{"formula": "tetragonal YPd5Cd2", "sg": "I4/mmm", "xc": "DFT (r2SCAN)", "bulk modulus B0 [GPa]": 131}
{"formula": "fergusonite YTaO4", "sg": "C2/c", "xc": "DFT (r2SCAN)", "bulk modulus B0 [GPa]": 165}
{"formula": "monoclinic GdBi23Cu8O48", "sg": "C2", "xc": "r2SCAN+U", "bulk modulus B0 [GPa]": 50}
{"formula": "PaHfO4", "sg": "P2/c", "xc": "DFT (r2SCAN)", "bulk modulus B0 [GPa]": 158}
{"formula": "monoclinic CdMnSiO5", "sg": "C2/c", "xc": "DFT (r2SCAN)", "bulk modulus B0 [GPa]": 150}
{"formula": "Ge3Si5", "sg": "P-3m1", "xc": "r2SCAN+rVV10", "bulk modulus B0 [GPa]": 89}
{"formula": "tetragonal SrAgTe2", "sg": "P4/nmm", "xc": "DFT (r2SCAN)", "bulk modulus B0 [GPa]": 38}
{"formula": "cubic Ti4Fe9Ga3", "sg": "Pm-3m", "xc": "DFT (r2SCAN)", "bulk modulus B0 [GPa]": 134}
{"formula": "rhombohedral HgSn6As18", "sg": "R-3m", "xc": "r2SCAN+rVV10", "bulk modulus B0 [GPa]": 34}
{"formula": "CaYGaGeO6", "sg": "Pc", "xc": "r2SCAN+rVV10", "bulk modulus B0 [GPa]": 202}
{"formula": "hexagonal CsCo24Ge26", "sg": "P-62m", "xc": "DFT (r2SCAN)", "bulk modulus B0 [GPa]": 91}
{"formula": "rhombohedral Li2MgZr2N4", "sg": "R-3m", "xc": "DFT (r2SCAN)", "bulk modulus B0 [GPa]": 161}
{"formula": "orthorhombic YAu3Zn2", "sg": "Cmmm", "xc": "DFT (r2SCAN)", "bulk modulus B0 [GPa]": 119}
{"formula": "tetragonal Cu2ZnSiTe4", "sg": "I-4", "xc": "DFT (r2SCAN)", "bulk modulus B0 [GPa]": 56}
{"formula": "monoclinic Sc5ZrN4", "sg": "C2/m", "xc": "DFT (r2SCAN)", "bulk modulus B0 [GPa]": 150}
{"formula": "monoclinic Mg3Mn2O6", "sg": "C2/m", "xc": "r2SCAN+U", "bulk modulus B0 [GPa]": 125}
{"formula": "rhombohedral ScSbO3", "sg": "R-3", "xc": "DFT (r2SCAN)", "bulk modulus B0 [GPa]": 29}
{"formula": "CsNbF6", "sg": "R-3", "xc": "DFT (r2SCAN)", "bulk modulus B0 [GPa]": 14}
{"formula": "rhombohedral Zn2GeO4", "sg": "R-3", "xc": "r2SCAN+rVV10", "bulk modulus B0 [GPa]": 123, "experiment": "bulk modulus = 117.8 GPa (powder, 295 K, synchrotron X-ray diffraction in a diamond anvil cell)"}
{"formula": "tetragonal Ni3Rh2CdGa4Pb", "sg": "P4/nmm", "xc": "DFT (r2SCAN)", "bulk modulus B0 [GPa]": 126}
{"formula": "tetragonal CaY6ZrCON6", "sg": "P4/mmm", "xc": "r2SCAN+rVV10", "bulk modulus B0 [GPa]": 171}
{"formula": "trigonal MnFe3BTe2Cl2", "sg": "P3m1", "xc": "DFT (r2SCAN)", "bulk modulus B0 [GPa]": 26}
{"formula": "tetragonal CsLaThTiO6", "sg": "P4/nmm", "xc": "DFT (r2SCAN)", "bulk modulus B0 [GPa]": 78}
{"formula": "stage-1 CsC8", "xc": "r2SCAN+rVV10", "bulk modulus B0 [GPa]": 108}